Calculated properties

## rock-salt AgCl (No. 225), relaxed from P21/m
GW (G0W0@PBE) results
computed band gap: 2.29 eV
experimental value: band gap = 3.25 eV (NaCl structure, indirect, at low temperature)

## KYS$_2$ (No. 166), at p = 4 GPa
revPBE results
computed band gap: 2.33 eV
experimental value: KYS2 (R-3m): band gap = 4.01 eV (doped, band edge in photoluminescence excitation)